Simulation summary

We ran HSE06@PBE on monoclinic InGaAl2N4 (Pm, No. 6) (-0.75% [100] uniaxial strain) and found that its calculated smallest direct gap is 2.922 eV.
We ran GFN1-xTB (tight binding) on trigonal Al6P5As (P3m1, No. 156) and found that its bulk modulus B is 69 GPa.
When tetragonal ZrSnS4 (P-4m2, No. 115) is calculated with GGA-PBEsol, the volumetric mass density is 4.450 g/cc, the ⟨dNN⟩ is 2.511 Å, the lattice parameter along the a axis is 4.350 Å, the c is 6.669 Å and the mean bond length between the Zr site and its 4 nearest neighbours is 2.477 Å.
When O3-NaNiO2 (R-3m) is calculated with GGA-PBEsol, the lattice parameter along the a axis is 2.953 Å, the c is 15.47 Å, the volumetric mass density is 4.848 g/cc and the ⟨dNN⟩ is 2.058 Å. Experimentally, it has a = 2.96, c = 15.77 Å (rhombohedral high-temperature form, CsCl2I type, high-temperature form, stable above about 220 C, X-ray diffraction). Experimentally, NaNiO2 (monoclinic low-temperature form, C2/m) has a density of 4.72 g/cm³.
We ran GGA-PBE on a 2D sheet of GaTe (under an in-plane biaxial strain of +2%) and found that its directionally averaged hole effective mass (harmonic mean) is 1.506 m_0.
When a 2D sheet of W2SSe3 (+1.6% in-plane uniaxial strain perpendicular to the shortest lattice vector, other dimensions fixed) is calculated with PET-MAD-S 1.6+D3(BJ) (machine-learned potential), the E_strain is 2.940 meV atom⁻¹ and the uniaxial stress as force per unit width (positive for tension) is 1.891 N/m.
When monoclinic SnGeSi2O8 (C2, No. 5) (-1.6% [100] uniaxial strain) is calculated with r²SCAN, the calculated smallest direct gap is 4.114 eV.
When a 2D sheet of SnPtS4 (under an in-plane biaxial strain of -1%) is calculated with GGA-PBEsol, the electron affinity is 4.95 eV.
When CsKAgGaCl6 (P42/mmc) is calculated with GGA-PBEsol, the volumetric mass density is 3.605 g/cc, the ⟨dNN⟩ is 2.635 Å, the lattice parameter along the a axis is 7.198 Å, the c is 9.996 Å and the mean bond length between the Ga site and its 6 nearest neighbours is 2.394 Å.
We ran LAK on rhombohedral Sb (R-3m, No. 166) (under 6 GPa pressure) and found that its calculated E_gap is 0.00 eV. In experiments on Sb (amorphous) at ambient pressure, the band gap is 0.1 eV.
When cubic Al4As3N (P-43m, No. 215) is calculated with GGA-PBEsol, the volumetric mass density is 3.813 g/cc, the ⟨dNN⟩ is 2.161 Å, the lattice parameter along the a axis is 5.325 Å and the Al-site bond distance averaged over the first neighbor shell is 2.003 Å.
We ran GGA-PBE on rhombohedral InAlO3 (R32, No. 155) (biaxially strained by -1.5% in the (11-20) plane) and found that its E_strain is 5.134 meV atom⁻¹ and its mean biaxial stress (tension positive) is -4.940 GPa.
We ran GGA-PBE on Ti2CrN3 (Immm) (+4.5% shear strain between [100] and [010]) and found that its calculated E_gap is 0.00 eV.
When monoclinic PtWSe4 (P2/m, No. 10) (under 1 GPa pressure) is calculated with rev-vdW-DF2, the lattice parameter along the a axis is 5.456 Å, the cell parameter along the b axis is 3.533 Å, the c is 6.564 Å, the volumetric mass density is 9.123 g/cc, the ⟨dNN⟩ is 2.537 Å and the shortest bond length from Se to its first coordination sphere is 2.525 Å.
We ran GGA-PBEsol on Sn3GeO8 (Immm) (+1.5% biaxial strain in the (100) plane, other dimensions held) and found that its directionally averaged hole effective mass (harmonic mean) is 1.418 m_0, its E_strain is 5.523 meV atom⁻¹ and its mean biaxial stress (tension positive) is 5.389 GPa.
When tetragonal CoNiSi2 (P4/mmm, No. 123) (biaxially strained by -3.6% in the (100) plane) is calculated with DFT-LDA, the mean atomic volume is 10.4 Å³ per atom.
We ran GGA-PBE on CsBaI3 (Pm-3m) (remark: without LO-TO splitting) and found that its highest optical phonon frequency at Γ is 114 cm⁻¹.
We ran EAM (force field) on cubic W2Cu (Fm-3m, No. 225) and found that its longitudinal wave velocity of the polycrystalline aggregate is 4.275 km/s, its polycrystalline shear wave velocity is 1.750 km/s and its Debye temperature from elastic constants is 228.4 K.
When hexagonal V10Sn3Si3 (P-62m, No. 189) is calculated with r²SCAN, the mean atomic volume is 15.0 Å³ per atom.
When tetragonal Co2InSn (P4mm, No. 99) (under 4 GPa pressure) is calculated with GGA-PBEsol, the mean density of states in a window of roughly ±0.2 eV centred on EF is 1.364 states/eV per atom, the mean magnitude of the group velocity on the Fermi surface is 1.693 10⁵ m/s, the spin polarization near the Fermi level is -72.40 % and the maximum atom-resolved spin moment is 1.140 Bohr magnetons.
We ran GGA-PBE on trigonal Ge2SbAuTe5 (P3m1, No. 156) (biaxially strained by -1% in the (0001) plane) and found that its mean atomic volume is 27.9 Å³ per atom.
We ran HSE06@PBE on trigonal InGa3S4 (P3m1, No. 156) and found that its calculated smallest direct gap is 2.102 eV.
We ran r2SCAN+rVV10 on monoclinic Ru2CoPdSi8 (P2/m, No. 10) (remark: doubtful: it includes the strain energy of another functional's geometry) and found that its formation energy from the elements is -0.29 eV per atom.
We ran DFT-LDA on tetragonal CaCo2As2 (I4/mmm, No. 139) and found that its mean density of states in a window of roughly ±0.2 eV centred on EF is 0.651 states/eV per atom, its spin polarization near the Fermi level is 4.34 % and its maximum atom-resolved spin moment is 0.593 Bohr magnetons. As measured, it has an ordered moment of 0.37 μB (for Co, 10 K, saturation magnetisation).